Task: estimate the LDA result for a thin (001)-oriented layer of HfGe₂ (about 9 Å thick).
Answer: cell parameter a 3.745 angstrom, unit cell dimension b 14.65 angstrom, mean nearest-neighbour distance 2.611 angstrom and vertical height h between the lowest and highest atoms 7.684 angstrom

Task: estimate the PBE result for indium replacing copper in CuO (P4₂/mmc) (1 in 16).
Answer: cell parameter a 2.976 angstrom, c lattice constant 5.218 angstrom, mean dopant-site bond length (CN = 4) 2.142 angstrom and relative variation of the volume per atom 2.721 %

Task: estimate the LDA result for GeBi3SbTe7 (P3m1).
Answer: computed largest spacing between adjacent energy levels near the Fermi level 0.291 eV and computed energy gap between occupied and unoccupied states 0.291 eV

Q: What does vdW-DF-cx give for the (110) zinc-blende CoN surface (4.5 Å film)?
A: The D(E) averaged from about 0.2 eV below to about 0.2 eV above EF is 0.700 states/eV per atom.

Task: estimate the r2SCAN result for iron replacing gallium in AlGaPAs (R3m) (1 in 7).
Answer: cell parameter a 3.931 angstrom, c lattice constant 19.30 angstrom, mean dopant-site bond length (CN = 4) 2.392 angstrom and relative variation of the volume per atom -0.128 %

Q: What does r2SCAN give for oxygen replacing nitrogen (next to 5 Sc and 1 Y) in Sc₂YN₃ (I4/mmm) (1 in 15)?
A: The cell parameter a is 3.299 angstrom, the c lattice constant is 13.87 angstrom, the mean dopant-site bond length (CN = 6) is 2.362 angstrom and the relative variation of the volume per atom is -0.388 %.

Q: What does PET-MAD-S 1.6 (machine-learned potential) give for the (110) surface of zinc-blende CdSe (F-43m) (8.6 Å film)?
A: The E_surf is 0.4 J/m2.

Task: estimate the RPBE result for neutral antisite aluminum on the boron sublattice (site 1 of 2) in GaAlB₂P₄ (P3m1) (32-atom cell, from the pure elements) (remark: doubtful: it includes the strain energy of another functional's geometry).
Answer: formation enthalpy -0.2 eV

Q: What does revPBE+D3(BJ) give for BiIn₂Ag₃O₆ (C2/m)?
A: The CBM effective mass is 0.94 m_e.

Task: estimate the mBJ result for TiZrSrBaO₆ (Pmmm).
Answer: CBM effective mass 0.83 m_e

As measured, Sb2Se3 (orthorhombic, Pbnm setting, Pnma) has an ionisation energy of 5.13 eV ((100) face, XPS valence band edge and secondary electron cut-off).
Task: estimate the HSE06+D3(BJ) result for an atomically thin sheet of rhombohedral Sb₂Se₃ (1 layer).
Answer: ionisation energy 5.8 eV

Q: What does PBEsol give for Au3PS3 (R3c)?
A: The bulk elastic modulus is 36 GPa.